First-principles data

monoclinic Co2Si2O7 (C2/c) was studied in PBE+U, where its formation enthalpy equals -2.29 eV per atom.

L10 CoPt (P4/mmm) (spins alternating (001) planes) was studied in r2SCAN meta-GGA, where its net magnetization equals 0.00 μB/atom. When CoPt (P4/mmm) is measured, the net moment is 1.2 μB/atom.

Within vdW-DF-cx, moissanite-6H (SiC) (relaxed from P63mc polymorph 1) is found to have a theoretical bandgap of 1.99 eV. When it is measured, the band gap is 3.02 eV (6H, 0 K, indirect).

Within HSE06 hybrid DFT, tetragonal GdOBr (P4/nmm) ((001) plane strained biaxially by -1%) is found to have a highest spin moment of any atom of 6.848 μB.

Ba3Ni4Ge12Si4 (I4/mmm) was studied in DFT (PBE), where its formation enthalpy equals -0.30 eV per atom.

AlTaO4 (P-4m2) (at 6 GPa) was studied in MACE-MPA-0 (machine-learned potential), where its V/N equals 9.9 Å^3/atom. In the lab, AlTaO4 (C2/m) at ambient pressure shows a volume of 11.73 Å³/atom (diffraction).

Within DFT (PBE), tetragonal NiCuAl2 (P4/mmm) is found to have a DOS near E_F (about ±0.2 eV) of 0.223 states/eV per atom and an average electron speed at the Fermi level of 9.280 10⁵ m/s.

Within HSE06@PBE, InAg3Li4S4 (P-43m) is found to have a theoretical E_g^dir of 1.688 eV.

Within PET-MAD-S 1.6 (machine-learned potential), paraelectric LiTaO3 (under an applied pressure of 8 GPa) is found to have a V/N of 10.1 Å^3/atom. Experimentally, LiTaO3 (R3c) at ambient pressure has a volume of 10.56 Å³/atom (diffraction).

hexagonal Co2Cu2InTl (P-6m2) was studied in PET-OMat-S (machine-learned potential) (remark: without LO-TO splitting), where its highest-frequency Γ mode without LO–TO splitting equals 209 1/cm.

fcc Ni was studied in DFT-LDA, where its DOS near E_F (about ±0.2 eV) equals 1.674 states/eV per atom, its average electron speed at the Fermi level equals 2.872 10⁵ m/s, its spin polarization P close to the Fermi level equals -79.73 % and its highest spin moment of any atom equals 0.636 μB. In the lab, it shows an ordered moment of 0.62 μB (for Ni, neutron scattering).

VWO5 (I4mm) (at 3 GPa) was studied in DFT (PBEsol), where its relative volume change equals -2.129 %.

Within revTPSS, cubic SrCaHfTiO6 (F-43m) (remark: doubtful: it includes the strain energy of another functional's geometry) is found to have a formation enthalpy of -3.24 eV per atom.

Within DFT-LDA, trigonal WReS3Se (P3m1) is found to have a DOS near E_F (about ±0.2 eV) of 0.593 states/eV per atom and a highest spin moment of any atom of 0.005 μB.

Within rSCAN, NaCl-type CdTe ((001) plane strained biaxially by -3%) is found to have a DOS near E_F (about ±0.2 eV) of 0.309 states/eV per atom, an average electron speed at the Fermi level of 5.578 10⁵ m/s, a strain energy per atom of 16.83 meV per atom and a mean biaxial stress (tension positive) of -3.447 GPa.

monoclinic Al8Te2Se5S (Pm) was studied in PBE+D3(BJ), where its mass per unit volume equals 3.612 g/cm^3, its average nearest-neighbour interatomic distance equals 2.460 Å, its cell length a equals 6.553 Å, its b lattice parameter equals 3.797 Å, its lattice constant c equals 16.59 Å and its ∠(a, c) of the conventional cell equals 90.45 degrees.

tetragonal SiPb (I-4m2) was studied in SCAN, where its V/N equals 23.7 Å^3/atom.

Within PET-OMAD-S (machine-learned potential), trigonal MgPbAs2 (P3m1) is found to have a frequency of the lowest Γ-point optical mode (negative values denote imaginary frequencies) of 40.83 1/cm.

Within HSE06 hybrid DFT, trigonal ScGe2SbS5 (P3m1) is found to have a theoretical E_g^dir of 1.086 eV.

Within DFT (PBE), a 2D sheet of MoSe2 (under an in-plane biaxial strain of +0.5%) is found to have an average nearest-neighbour interatomic distance of 2.544 Å, a z_max − z_min of the atomic positions of 3.327 Å, a d_min(Se–first shell) of 2.544 Å and a distance from selenium to the furthest atom in its first coordination sphere of 2.544 Å.

cubic NiSi2 (Fm-3m) ((111) plane strained biaxially by +1.5%) was studied in DFT (PBEsol), where its D(E_F) equals 0.304 states/eV per atom, its average electron speed at the Fermi level equals 6.589 10⁵ m/s, its strain energy per atom equals 4.783 meV per atom and its mean biaxial stress (tension positive) equals 3.939 GPa.

high quartz (SiO2) (+3% biaxial (10-10) strain at constant perpendicular cell length) was studied in HSE06@PBE, where its theoretical E_g^dir equals 7.285 eV. As measured, unstrained SiO2 (P42/mnm) has an optical gap of 8.75 eV (single crystal, 290 K, optical absorption threshold).

Within DFT-LDA, SiBr4 (P21/c) (-1.5% uniaxial strain along [001]) is found to have a m_e* of 0.65 m_0.

Within SevenNet-0+D3(BJ) (machine-learned potential), BiScO3 (Pmm2) is found to have a V/N of 14.5 Å^3/atom. In the lab, BiScO3 (C2) shows a volume of 13.73 Å³/atom (diffraction).